Within rVV10, Cu2SnCl6 [R3] is found to have an E_f of -0.89 eV atom⁻¹.

ZrTe [P-6m2] (uniaxial strain ∥ [11-20]: -1.5%) was studied in LAK, where its V/N equals 25.0 Å^3/atom. When unstrained ZrTe (P-6m2) is measured, the volume is 23.68 Å³/atom (diffraction).

Within HSE06, YLu5WO12 [P1] (remark: doubtful: it includes the strain energy of another functional's geometry) is found to have an enthalpy of mixing ΔH_mix from the R-3 end members Y6WO12 and Lu6WO12 of 0.429 meV/atom.

Within HSE06+BSE, YCd2SbO6 [R3] (+1.5% shear strain between [0001] and [11-20]) is found to have a refractive index at λ = 589 nm from the Bethe–Salpeter equation of 2.083.

Hf3CuAl3Si2 [P-62m] was studied in PBEsol, where its electronic DOS in a window of about ±0.2 eV centered on the Fermi energy equals 0.336 states/eV per atom, its G_Hill equals 79.57 GPa, its polycrystalline Young's modulus (Hill) equals 201.0 GPa, its C11 equals 228.4 GPa, its C12 equals 102.6 GPa and its C13 equals 97.65 GPa.

Ca4Mn4Sn3Ge [I4mm] (at the lattice parameters of Sr4Mn4Sn3Ge) was studied in HSE06, where its total magnetic moment per atom equals 1.60 μB per atom.

Cs2TaBiO6 [Fm-3m] was studied in HSE06 (remark: doubtful), where its computed energy band gap equals 0.89 eV.

Within PBEsol, CsYIn2Cl6 [R3] is found to have an εs of 11.8.

Sr2BeAs2 [Cmc2_1] was studied in revTPSS (remark: doubtful: it includes the strain energy of another functional's geometry), where its E_f equals -0.94 eV atom⁻¹.

Within PBEsol, GaB2N2P [I-4m2] ((001) plane strained biaxially by -1.2%) is found to have a lattice parameter along the a axis of 2.940 Å, a cell parameter along the c axis of 13.03 Å, a calculated density of 4.433 g/cc, a mean nearest-neighbour distance of 1.760 Å, a shortest bond length from Ga to its first coordination sphere of 1.915 Å and a longest Ga–neighbour distance in the first coordination sphere of 1.915 Å.

Within r2SCAN, Sc2Se3 [C2/m] (remark: without LO-TO splitting) is found to have a highest optical phonon frequency at Γ of 304 1/cm.

Within r2SCAN, CoB2 [Pmmn] is found to have an E_f of -0.05 eV atom⁻¹.

ZrV2N [P4/nmm] was studied in PBEsol, where its V/N equals 12.7 Å^3/atom.

KTlSSe [I2_12_12_1] was studied in BLYP (remark: doubtful: it relaxed to a cell whose proportions differ from the given one's by over 8%), where its V/N equals 37.6 Å^3/atom.

Ir2Ni [P-3m1] (uniaxial strain ∥ [11-20]: +2%) was studied in HSE06, where its computed energy band gap equals 0.00 eV.

Hg2Cd3S4Se [R3m] (+3% biaxial strain in (0001), no Poisson relaxation) was studied in HISS, where its computed energy band gap equals 1.08 eV.